{"compound": "BaZn2O3", "space_group": "Cmmm", "method": "PET-OMat-S (machine-learned potential)", "remark": "without LO-TO splitting", "highest-frequency Γ mode without LO–TO splitting [cm-1]": 559}
{"compound": "monoclinic InNi3Sn3", "space_group": "Cm, monoclinic", "method": "PET-OMat-S (machine-learned potential)", "heat of formation [eV/atom]": -0.22}
{"compound": "Zr6GaP2", "space_group": "P-62m", "method": "GGA-PBEsol", "density of states within about 0.2 eV of the Fermi energy [states/eV per atom]": 0.403}
{"compound": "tetragonal caesium silver bismuth chloride", "space_group": "I4/mmm, tetragonal", "method": "optB88-vdW", "calculated bandgap energy [eV]": 1.71, "experimental value": "Cs2AgBiCl6 (cubic double perovskite, Fm-3m): band gap 2.77 eV (powder, optical absorption)"}
{"compound": "AgVF6", "space_group": "R-3", "method": "WC", "heat of formation [eV/atom]": -2.40}
{"compound": "cubic V7AlN2", "space_group": "Fm-3m, cubic", "method": "PET-MAD-S 1.6 (machine-learned potential)", "mean atomic volume [A^3/atom]": 12.0}
{"compound": "Ni2Pd2Au3In2", "space_group": "P-1", "system": "P-1 order with 57% unlike pairs", "method": "vdW-DF", "remark": "doubtful: it includes the strain energy of another functional's geometry", "heat of formation [eV/atom]": -0.06}
{"compound": "orthorhombic CaLaGaGe", "space_group": "Amm2, orthorhombic", "system": "with the lattice vectors of CaLaGaSi", "method": "PET-OMat-S (machine-learned potential)", "Voigt–Reuss–Hill shear modulus [GPa]": 30.47, "VRH Young's modulus [GPa]": 77.20, "polycrystalline Poisson's ratio ν (Hill average)": 0.267, "isotropic aggregate VP [km/s]": 4.334, "polycrystalline transverse sound velocity [km/s]": 2.445, "Debye temperature derived from elastic moduli [K]": 272.7}
{"compound": "orthorhombic LaCoIr", "space_group": "Imma, orthorhombic", "method": "r²SCAN+SOC", "mean atomic volume [A^3/atom]": 17.4}
{"compound": "monoclinic C7H10O5", "space_group": "P21, monoclinic", "system": "at a pressure of 3 GPa", "method": "DD-r²SCANH", "calculated bandgap energy [eV]": 8.64}
{"compound": "orthorhombic Fe5Co2Ni", "space_group": "Cmm2, orthorhombic", "system": "-2% strain applied along the [100] axis", "method": "SOGGA", "magnetic moment per atom [μ_B/atom]": 2.01}
{"compound": "Mn2Co21B6", "space_group": "Fm-3m", "method": "r2SCAN meta-GGA", "remark": "doubtful", "mean atomic volume [A^3/atom]": 9.7}
{"compound": "tetragonal Li2CaZrAs4", "space_group": "P4mm, tetragonal", "system": "biaxially strained by +0.75% in the (110) plane", "method": "r2SCAN meta-GGA", "a [Å]": 3.803, "lattice constant c [Å]": 10.67, "volumetric mass density [g/cc]": 4.790, "average nearest-neighbor distance [Å]": 2.684, "shortest Ca–neighbor distance in the first coordination shell [Å]": 2.996, "d_max from Ca to its first coordination shell [Å]": 3.203}
{"compound": "cubic Ir7Co", "space_group": "Fm-3m, cubic", "method": "GGA-PBEsol", "density of states within about 0.2 eV of the Fermi energy [states/eV per atom]": 1.151, "DOS spin polarization near EF [%]": 17.32, "Voigt–Reuss–Hill shear modulus [GPa]": 231.3, "VRH Young's modulus [GPa]": 569.2, "elastic stiffness coefficient c11 [GPa]": 591.8, "elastic stiffness coefficient c12 [GPa]": 231.6}
{"compound": "cubic Cd6TiO8", "space_group": "Fm-3m, cubic", "system": "at a pressure of 2 GPa", "method": "GGA-PBEsol", "remark": "doubtful: the gap is so narrow that the bands may be inverted", "electron band mass [mₑ]": 0.19}
{"compound": "tetragonal TaNi4Al3", "space_group": "P4/mmm, tetragonal", "method": "PET-OMat-S (machine-learned potential)", "minimum optical phonon frequency ω_min at the Γ point (imaginary modes negative) [cm-1]": 89.44}
{"compound": "rhombohedral MnRu2Ga", "space_group": "R-3m, rhombohedral", "system": "biaxially strained by +0.75% in the (10-10) plane", "method": "HSE06 hybrid DFT", "magnetic moment per atom [μ_B/atom]": 0.00}
{"compound": "tetragonal Pb3Ge2Sn", "space_group": "I-4m2, tetragonal", "method": "GGA-PBEsol", "minimum optical phonon frequency ω_min at the Γ point (imaginary modes negative) [cm-1]": 10.91}
{"compound": "orthorhombic InGaSTe", "space_group": "Ima2, orthorhombic", "method": "PBE0", "mean atomic volume [A^3/atom]": 28.2}
{"compound": "monoclinic Ta2CoAl4", "space_group": "Cm, monoclinic", "method": "PET-OMat-S (machine-learned potential)", "heat of formation [eV/atom]": -0.19}
{"compound": "Ti3IrPdIn3", "space_group": "P-6", "method": "DFT-LDA", "density of states within about 0.2 eV of the Fermi energy [states/eV per atom]": 0.802}
{"compound": "monoclinic CdSbI", "space_group": "P21/m, monoclinic", "method": "DFT-LDA", "minimum optical phonon frequency ω_min at the Γ point (imaginary modes negative) [cm-1]": 15.19}
{"compound": "trigonal KCoAu3C6N6", "space_group": "P312, trigonal", "method": "vdW-DF2", "remark": "doubtful: the run may have ended in a false, metastable or unconverged electronic or spin state", "magnetic moment per atom [μ_B/atom]": 0.06}
{"compound": "CaPb4Se5", "space_group": "I4/m", "method": "r2SCAN meta-GGA", "mean atomic volume [A^3/atom]": 28.9}
{"compound": "Chevrel-phase Mo3S4", "system": "+3% [11-20]/[0001] shear strain", "method": "r2SCAN meta-GGA", "average nearest-neighbor distance [Å]": 2.419, "shortest S–neighbor distance in the first coordination shell [Å]": 2.406, "d_max from S to its first coordination shell [Å]": 2.458}
{"compound": "trigonal Ba3Mg2Cu2As4", "space_group": "P-3m1, trigonal", "system": "with the lattice vectors of Ba3Mg2Cu2Sb4", "method": "r2SCAN meta-GGA", "elastic stiffness coefficient c33 [GPa]": 59.76, "elastic stiffness coefficient c44 [GPa]": 20.56, "polycrystalline Poisson's ratio ν (Hill average)": 0.350}
{"compound": "β-Cr2N", "space_group": "P-31m", "system": "-2.4% uniaxial strain along [0001], other dimensions held", "method": "DFT-LDA", "density of states within about 0.2 eV of the Fermi energy [states/eV per atom]": 0.988}
{"compound": "Mn2RuIn", "space_group": "F-43m", "method": "DFT-LDA", "density of states within about 0.2 eV of the Fermi energy [states/eV per atom]": 0.839, "⟨vF⟩ [10⁵ m/s]": 1.812, "DOS spin polarization near EF [%]": 85.83, "largest local magnetic moment (spin contribution) [Bohr magnetons]": 3.061}
{"compound": "tetragonal PbPr2Sc2O7", "space_group": "I4/mmm, tetragonal", "system": "at a pressure of 6 GPa", "method": "GGA-PBEsol", "density of states within about 0.4 eV of the Fermi energy [states/eV per atom]": 0.985, "DOS spin polarization near EF [%]": 97.73, "largest local magnetic moment (spin contribution) [Bohr magnetons]": 1.864}
{"compound": "BiTlF6", "space_group": "Fm-3m", "system": "-1.2% uniaxial strain along [001]", "method": "GGA-PBEsol", "electron band mass [mₑ]": 0.40}
{"compound": "hexagonal Co7AuIn4", "space_group": "P-6m2, hexagonal", "method": "PBEsol+SOC", "magnetic moment per atom [μ_B/atom]": 0.81}
{"compound": "monoclinic Pt2PdNi3", "space_group": "P2/m, monoclinic", "method": "GGA-PBEsol", "density of states within about 0.2 eV of the Fermi energy [states/eV per atom]": 1.572, "DOS spin polarization near EF [%]": -52.56, "largest local magnetic moment (spin contribution) [Bohr magnetons]": 0.717}